Computed values

When C6H16O14 (No. 2) is calculated with HISS, the calculated band gap is 7.74 eV.

We ran hybrid DFT (HSE06) on BaMgSi (No. 194) and found that its calculated band gap is 0.00 eV.

We ran hybrid DFT (HSE06) on alpha-SeSn (+3.6% [100]/[010] shear strain) and found that its calculated band gap is 1.11 eV. Experiment gives unstrained SeSn (orthorhombic Pnma layered) a band gap of 0.86 eV (300 K, earlier reports).

When Xe (Im-3m) is calculated with HSE06+D3, the calculated band gap is 7.38 eV. Measurements on Xe (solid) find a band gap of 9.3 eV (direct).

When Fe2In3 (P-3m1) (+2% biaxial strain in the (0001) plane, other dimensions held) is calculated with DFT (r2SCAN), the calculated band gap is 0.00 eV.

When Y4Bi2Se9 (P-1) (on the lattice of Bi2Sb4Se9) is calculated with GW (G0W0 from r2SCAN), the calculated band gap is 2.42 eV.

When baddeleyite O2Ti (uniaxially strained by +3% along [010]) is calculated with GLLB-SC, the calculated band gap is 4.15 eV. In experiments on unstrained O2Ti (phase not stated), the band gap is 3.2 eV (bulk).

When H2OSe (No. 29) is calculated with TASK, the calculated band gap is 3.19 eV.